First-principles data

Calculations on orthorhombic MgZnO2 (space group No. 51) (biaxial ε_∥ = +2%, (100) plane) with PBE+D3(BJ) yield a low-frequency dielectric constant of 10.0.
Calculations on zinc-blende GaP (space group No. 216) with PBEsol+D3(BJ) yield a low-frequency dielectric constant of 12.3. When it is measured, the static permittivity is 11.1 (zincblende, 298 K).
With PBEsol, we obtain for cubic Ti4CoIr3Sb4 (space group No. 215) (remark: doubtful) a low-frequency dielectric constant of 27.3.
With PBEsol, we obtain for hexagonal CaHgOS (space group No. 186) (remark: doubtful) a low-frequency dielectric constant of 21.2.
With PBE, we obtain for rhombohedral CdPtF6 (space group No. 148) a low-frequency dielectric constant of 5.5.
With PBEsol, we obtain for tetragonal GaAlP2 (space group No. 115) (-0.75% [001] uniaxial strain) a low-frequency dielectric constant of 11.6.
With PBEsol, we obtain for trigonal LiSbS2 (space group No. 164) (remark: doubtful) a low-frequency dielectric constant of 63.3.
With LDA, we obtain for trigonal Ga2AlAs3 (space group No. 156) (using the Ga2AlP3 cell parameters) a low-frequency dielectric constant of 12.2.
With PBEsol, we obtain for 2H-CuAlO2 (space group P63/mmc) a low-frequency dielectric constant of 9.5. Experiment gives CuAlO2 (R-3m) a static permittivity of 9.3 (single crystal, in the basal plane, infrared reflectance and fringe fit).
Calculations on rhombohedral MgCdTe2 (space group No. 160) with PBE (remark: doubtful) yield a low-frequency dielectric constant of 9.9.
With PBE, we obtain for monoclinic Sc2GeSiO7 (space group No. 8) (at 12 gigapascals) a low-frequency dielectric constant of 11.2.
Calculations on rhombohedral La2WO6 (space group No. 148) with PBE yield a low-frequency dielectric constant of 19.1.